C8F8 (I41/a): theory against experiment

Volume: calculated: r2SCAN+rVV10 11.79 Å³/atom | lab: 12.62 Å³/atom (125 K, diffraction)